When ordered WS1.5Se0.5 (#160) (R3m-type order, 20% pairs of dissimilar atoms) is calculated with r²SCAN+D3(BJ)-ATM, the formation energy is -0.89 eV per atom.
When the sodium calcium lanthanum bromide NaCaLaBr6 (#143) is calculated with vdW-DF2 (remark: doubtful: it includes the strain energy of another functional's geometry), the formation energy is -2.22 eV per atom.
When intermetallic CoCuAl (#107) is calculated with MACE-MPA-0 (machine-learned potential), the formation energy is -0.21 eV per atom.
We ran HSE on HgMnSSe (#8) and found that its formation energy is -0.68 eV per atom.
We ran optB88-vdW on intermetallic V5ReRu4 (#123) and found that its formation energy is -0.28 eV per atom.
When InBiSe2 (R3m) (R3m order with 55% unlike pairs) is calculated with HSE (remark: doubtful: it includes the strain energy of another functional's geometry), the formation energy is -0.34 eV per atom.
When WSe2 (P21/m) is calculated with LDA (remark: doubtful: it includes the strain energy of another functional's geometry), the formation energy is -0.45 eV per atom. Experiment gives WSe2 (P63/mmc) a formation enthalpy of -185.5 kJ/mol (powder, 298.15 K, fluorine combustion calorimetry).
When intermetallic LaCoAl6 (#123) is calculated with PET-OMat-S (machine-learned potential), the formation energy is -0.38 eV per atom.
We ran BEEF-vdW on the hafnium zirconium platinum sulfide HfZrPtS6 (#8) (remark: doubtful: it includes the strain energy of another functional's geometry) and found that its formation energy is -1.16 eV per atom.
We ran r²SCAN on IrNi3Ge2Si2 (#38) and found that its formation energy is -0.29 eV per atom.
We ran PET-MAD-S 1.6 (machine-learned potential) on the cadmium mercury zinc selenide CdHg2Zn3Se6 (#25) and found that its formation energy is -0.63 eV per atom.
We ran GGA-PBEsol on TaPd3 (Pmmn) and found that its formation energy is -0.51 eV per atom. When TaPd3 (I4/mmm) is measured, the formation enthalpy is -144.4 kJ/mol (direct synthesis calorimetry at 1473 K).
When C12H10O2 (#14) is calculated with BEEF-vdW (remark: doubtful: it includes the strain energy of another functional's geometry), the formation energy is -0.02 eV per atom.
We ran optB86b-vdW on intermetallic LiVIrAl (#216) and found that its formation energy is -0.59 eV per atom.
We ran PET-OMat-S (machine-learned potential) on TaNb3Ru2Si4 (Cm) and found that its formation energy is -0.63 eV per atom.
We ran LDA on intermetallic Ni3Cu2Co2 (#12) (remark: doubtful: it includes the strain energy of another functional's geometry) and found that its formation energy is 0.07 eV per atom.
When Ga6NAs5 (P3m1) is calculated with HSE (remark: doubtful: it includes the strain energy of another functional's geometry), the formation energy is -0.30 eV per atom.
When intermetallic ZrMn6GaPb5 (#187) is calculated with r²SCAN (remark: not the ground state; doubtful: it includes the strain energy of another functional's geometry), the formation energy is 0.16 eV per atom.
When Cd5HgS5Te (#156) is calculated with GGA-PBEsol, the formation energy is -0.48 eV per atom.
We ran r²SCAN+D3(BJ) on YPd2Al3 (P6/mmm) and found that its formation energy is -0.91 eV per atom.
When intermetallic YTi2Al4 (#139) is calculated with MACE-MPA-0 (machine-learned potential), the formation energy is -0.44 eV per atom.
We ran LDA on the hafnium tin platinum selenide HfSn2PtSe8 (#10) (remark: doubtful: it includes the strain energy of another functional's geometry) and found that its formation energy is -0.54 eV per atom.
When Rb3NbCO8 (#8) is calculated with SCAN (remark: doubtful: it includes the strain energy of another functional's geometry), the formation energy is -1.87 eV per atom.
We ran SCAN on the lanthanum palladium gallium silicide LaPdGa2Si (#107) (remark: doubtful: it includes the strain energy of another functional's geometry) and found that its formation energy is -0.83 eV per atom.